| Crystal | Space group | System | Method | Remark | Result | measured |
|---|---|---|---|---|---|---|
| NaSc2BiO6 | R3 | - | WC | - | theoretical smallest direct gap 1.782 eV | - |
| PbHg3STe3 | Pmm2 | - | PET-OMAD-S (machine-learned potential) | without LO-TO splitting | highest zone-center phonon 214 cm⁻¹ | - |
| RuBi2 | Pnnm | - | HSE06 | - | shear modulus (Hill average) 71.56 GPa; Young's modulus (Hill average) 176.7 GPa; energy relative to the C2/m structure -108.8 meV/atom; Poisson's ratio (Hill average) 0.234; longitudinal speed of sound in a polycrystal 4.105 km/s; transverse speed of sound in a polycrystal 2.417 km/s | - |
| Sc2TiGe | Cmcm | with the lattice vectors of TiNb2Ge | r2SCAN | - | density of states within about 0.2 eV of the Fermi level 0.540 states/eV per atom; spin polarisation near the Fermi level 15.73 %; shear modulus (Hill average) 67.65 GPa; Young's modulus (Hill average) 175.4 GPa; largest spin moment on one atom 1.727 μB; Poisson's ratio (Hill average) 0.297 | - |
| Y2Nb2SiO9 | C2/m | - | PBEsol | - | density 5.275 g/cm³; mean distance to the nearest neighbour 1.896 Å; lattice constant a 16.51 Å; lattice constant b 5.842 Å; lattice constant c 7.548 Å; β of the conventional cell 112.1 ° | - |
| Cs2BaSrTe2F2 | P4mm | at a pressure of 6 GPa | PET-OMAD-S (machine-learned potential) | - | volume 27 Å³ per atom | - |
| TiNb2Pb | P4_2/mmc | - | HSE06 | - | formation energy -0.1 eV per atom | - |
| KNaMnH6 | F-43m | - | N12-SX | - | magnetic moment 0.3 μB per atom | - |
| Ca2TiSnPN3 | Pm | (001) biaxial strain, ε = +2.4% | PBEsol | - | volume 15 Å³ per atom | - |
| strontium yttrium ruthenate (Sr2YRuO6) | C2/m | - | HSE06 | - | largest spin moment on one atom 2.187 μB | Sr2YRuO6 (P21/c): ordered moment = 1.96 μB (powder, for Ru, neutron diffraction) |
| BeCu2PbSe4 | I-42m | - | HSE06 | - | theoretical band gap 0.0 eV | - |
| TaAg | Cmme | - | LDA | - | density of states within about 0.2 eV of the Fermi level 0.711 states/eV per atom; mean Fermi velocity 4.534 10⁵ m/s | - |
| AgCuIn2Te4 | I-42m | - | PBEsol | - | formation energy -0.2 eV per atom | - |
| Hf2Ag | Cmmm | - | PBEsol | without LO-TO splitting | highest zone-center phonon 149 cm⁻¹ | - |
| Hf3Ga2 | P4/mbm | - | WC | - | theoretical band gap 0.0 eV | - |
| FeSb2O6 | P-31m | - | PBEsol | - | density of states within about 0.2 eV of the Fermi level 0.487 states/eV per atom; spin polarisation near the Fermi level -96.18 %; shear modulus (Hill average) 60.38 GPa; Young's modulus (Hill average) 159.2 GPa; elastic constant C11 291.6 GPa; elastic constant C12 151.7 GPa | - |